With PBEsol, we obtain for InGa2N2Sb (space group Imm2, No. 44) (-1% equibiaxial strain in (001)) a V/N of 17 Å3/atom.
Calculations on Hf3SiO8 (space group Immm, No. 71) with MACE-MPA-0 (machine-learned potential) yield a V/N of 11 Å3/atom.
Calculations on HfZrN2 (space group Pmmn, No. 59) (-2% equibiaxial strain in (001)) with r2SCAN yield a V/N of 11 Å3/atom.
With PBE, we obtain for Ag2I3 (space group R-3c, No. 167) (external pressure of 4 GPa) a V/N of 30 Å3/atom.
Calculations on Ag2CuSn (space group Pmm2) with PBE yield a V/N of 18 Å3/atom.
Calculations on Eu2STe (space group P4/mmm) with PBE yield a V/N of 30 Å3/atom.
With PBE, we obtain for Ag2PdO2 (space group Immm, No. 71) (external pressure of 4 GPa) a V/N of 14 Å3/atom. Experimentally, Ag2PdO2 (Immm) at ambient pressure has a volume of 13.56 Å³/atom (diffraction).
Calculations on VSn2 (space group Fddd, No. 70) (uniaxially strained by +1.6% along [010]) with PET-OMAD-S (machine-learned potential) yield a V/N of 20 Å3/atom. Experimentally, unstrained VSn2 (Fddd) has a volume of 20.24 Å³/atom (diffraction).
With optB88-vdW, we obtain for Li2W2O7 (space group P-1, No. 2) (+2% equibiaxial strain in (001)) a V/N of 13 Å3/atom. In the lab, unstrained Li2W2O7 (P-1) shows a volume of 12.26 Å³/atom (diffraction).
With PBE, we obtain for YAl2N3 (space group Cm, No. 8) a V/N of 13 Å3/atom.
With PET-OMAD-S (machine-learned potential), we obtain for Ir2Cu3Al3 (space group P-6m2, No. 187) (external pressure of 2 GPa) a V/N of 14 Å3/atom.
With PBE, we obtain for Nb2CN (space group P4/mmm) a V/N of 11 Å3/atom.
Calculations on Ga2Al2SbPAs2 (space group Aem2, No. 39) with PBEsol yield a V/N of 24 Å3/atom.
Calculations on CdFeOS (space group R3m, No. 160) (uniaxially strained by -0.5% along [0001]) with PBEsol yield a V/N of 14 Å3/atom.
Calculations on In2B3N3Sb2 (space group Cm, No. 8) (external pressure of 5 GPa) with r2SCAN yield a V/N of 16 Å3/atom.
With PBE, we obtain for ε-AuSn2 a V/N of 26 Å3/atom. Measurements on it find a volume of 23.88 Å³/atom (diffraction).
With MACE-MPA-0 (machine-learned potential), we obtain for RuNi2Ga (space group Fm-3m, No. 225) a V/N of 13 Å3/atom.
Calculations on Sr2VNbO6 (space group P4/mmm) with PET-OMat-S (machine-learned potential) yield a V/N of 13 Å3/atom.
Calculations on Cd5Al3 (space group Amm2, No. 38) with PBEsol yield a V/N of 20 Å3/atom.
Calculations on fluorite CeO2 (uniaxially strained by +4.5% along [111]) with PBE yield a V/N of 14 Å3/atom. When unstrained CeO2 (Fm-3m) is measured, the volume is 13.19 Å³/atom (295 K, diffraction).
With r2SCAN+rVV10, we obtain for RbKAl2Cl8 (space group Cmmm) a V/N of 26 Å3/atom.
With PBEsol, we obtain for In5Ga3Te8 (space group C2, No. 5) a V/N of 29 Å3/atom.
Calculations on W4Mo2Ir3Ag3 (space group Pm, No. 6) (-2% equibiaxial strain in (001)) with PET-OMAD-S (machine-learned potential) yield a V/N of 15 Å3/atom.
Calculations on InAlAsSb (space group Pmm2, No. 25) (uniaxially strained by +1.2% along [001]) with MACE-MPA-0+D3(BJ) (machine-learned potential) yield a V/N of 28 Å3/atom.